Simulation summary

At the DFT (PBE) level, Zn_Al in AlGaB4N6 (Cm, monoclinic) (1-in-6 replacement) shows a substitution energy of 4.1 eV.
According to DFT (PBEsol), the (11-20) surface of In2AsSb (R3m) (4.5 Å film) has an EA of 3.7 eV.
According to rev-vdW-DF2, an ultrathin sheet of ordered SnSe0.25S0.75 (Pm, monoclinic) (1L) has a calculated Eg of 0.9 eV. Experiment gives SnSe0.25S0.75 (alloy, orthorhombic, Pnma) a smallest direct gap of 1.2 eV (film, UV-Vis transmission).
According to DFT (PBEsol), BaPbSr2HF7 (Pm, monoclinic) has a Sr3BaHF7–Pb3BaHF7 mixing energy (Amm2 endmembers as reference) of -12.55 meV/atom.
According to revPBE, a substitutional vanadium impurity at the Hf site (site 2 of 2) in ordered Hf0.75Ti0.25N (P-1, triclinic) (+1.5% biaxial strain in the (010) plane (cubic {110}), 1 in 12 substituted) has a density of states within about 0.4 eV of the Fermi energy of 0.389 states/eV per atom, a spin polarization near the Fermi level of 0.80 % and a highest spin magnetic moment among all atomic sites of 1.618 μB.
According to DFT-LDA, Al2CuCo(110) surface (P4/mmm, tetragonal) (8.1-Å-thick slab) has a calculated Eg of 0.0 eV.
According to DFT (PBEsol), Ti2CSi(100) surface (Imm2, orthorhombic) (7.3-Å-thick slab) has a work function of 4.1 eV.
At the DFT (PBEsol) level, Ga_Sn (site 3 of 4) in ordered Sn0.5Ge0.25Si0.25 (P3m1, trigonal) (1-in-16 replacement) shows a unit-cell parameter a of 4.224 angstrom, a unit cell dimension c of 14.09 angstrom, a ⟨d⟩ from the doped site to its 4 NNs of 2.539 angstrom and a change in average atomic volume of -1.602 %.